DFT results

Co₄Rh₃Al₇ (space group P3m1) by GGA-PBE => mean atomic volume 13.6 A^3/atom
VSi₂C₂Sn (space group P3m1) by rev-vdW-DF2 => mean atomic volume 13.9 A^3/atom
HfNb₅ (space group P2/m) by GGA-PBE => mean atomic volume 18.8 A^3/atom
epsilon-InSe, +3% biaxial strain in the (0001) plane by PBE+D4 => mean atomic volume 30.2 A^3/atom
V₂Se₅ (space group I4/mmm) by revPBE => mean atomic volume 36.3 A^3/atom
ordered In₀.₅Ga₀.₅N (space group P3m1) by GFN1-xTB (tight binding) => mean atomic volume 15.0 A^3/atom
ordered Ga₀.₅Al₀.₅As (space group P3m1), +3.6% biaxial strain in the (0001) plane by LAK => mean atomic volume 25.2 A^3/atom
Sn₂CSi₅ (space group Cmm2) by PET-OMat-S (machine-learned potential) => mean atomic volume 20.7 A^3/atom
SiGe5N8 (space group Cc), -2.4% biaxial strain in the (001) plane by GGA-PBEsol => mean atomic volume 11.7 A^3/atom
ordered In₀.₇₅Al₀.₂₅N (space group Pm) by r2SCAN+D3(BJ) => mean atomic volume 14.0 A^3/atom
AuAlSe₂ (space group P3m1) by PET-MAD-S 1.6 (machine-learned potential) => mean atomic volume 25.4 A^3/atom
ordered Mg₀.₆Zn₀.₄O (space group I4/mmm) by revTPSS => mean atomic volume 9.6 A^3/atom
Co3Ni3Sn4S4 (space group Cm), +1.6% biaxial strain in the (001) plane by PET-OMat-S (machine-learned potential) => mean atomic volume 16.4 A^3/atom
ordered ZnSe₀.₅Te₀.₅ (space group P3m1) by GGA-PBE => mean atomic volume 26.6 A^3/atom
NaAg₄Br₅ (space group C2/m) by WC => mean atomic volume 23.3 A^3/atom
YInAlN₃ (space group P4mm) by PET-OMat-S (machine-learned potential) => mean atomic volume 12.4 A^3/atom
CuHgCl₄ (space group P-4m2) by PBE+D3(BJ) => mean atomic volume 25.6 A^3/atom
Ag₂GaAlO₄ (space group P2/m), at 7.5 GPa by PET-OMAD-S (machine-learned potential) => mean atomic volume 10.9 A^3/atom
WMo4As3P2 (space group Cm), -2% biaxial strain in the (010) plane by SevenNet-0 (machine-learned potential) => mean atomic volume 15.8 A^3/atom
D023 ZrAl3 (space group I4/mmm), -2% biaxial strain in the (001) plane by r²SCAN => mean atomic volume 16.7 A^3/atom [experiment: unstrained ZrAl3 (I4/mmm): volume = 17.26 Å³/atom (diffraction)]
SnSi2 (space group Cm), +2.4% uniaxial strain along [100] by PET-OMat-S (machine-learned potential) => mean atomic volume 25.4 A^3/atom
SnSi4C2Ge3 (space group Cm), +1% biaxial strain in the (001) plane by MACE-MPA-0 (machine-learned potential) => mean atomic volume 17.9 A^3/atom
BAsO4 (space group P21), at 15 GPa by GGA-PBEsol => mean atomic volume 9.8 A^3/atom [experiment: BAsO4 (P3121) at ambient pressure: volume = 10.25 Å³/atom (diffraction)]
FeCoPdCu (space group Pmmm), -3% biaxial strain in the (001) plane by PET-OMat-S (machine-learned potential) => mean atomic volume 12.2 A^3/atom
ordered Hf₀.₅Zr₀.₅O₂ (space group Pc), at 4 GPa by GGA-PBEsol => mean atomic volume 11.2 A^3/atom
ordered Hf₀.₄Zr₀.₆O₂ (space group R-3m) by RPBE => mean atomic volume 11.3 A^3/atom
CsGeI₂Br (space group Pmmm), at 2 GPa by GGA-PBE => mean atomic volume 36.9 A^3/atom
CdSnZnO₃ (space group Pmm2) by revTPSS => mean atomic volume 17.2 A^3/atom
CaSrTi₂O₆ (space group P4mm), -3% biaxial strain in the (001) plane by GGA-PBE => mean atomic volume 12.9 A^3/atom
Ca₂SbPO₆ (space group Fm-3m), at 8 GPa by GGA-PBE => mean atomic volume 11.6 A^3/atom
ReNa₂Cl₆ (space group R-3) by rVV10 (remark: not the ground state) => mean atomic volume 24.2 A^3/atom
hexagonal NaW₃O₉ (space group P6/mmm) by GGA-PBE => mean atomic volume 14.2 A^3/atom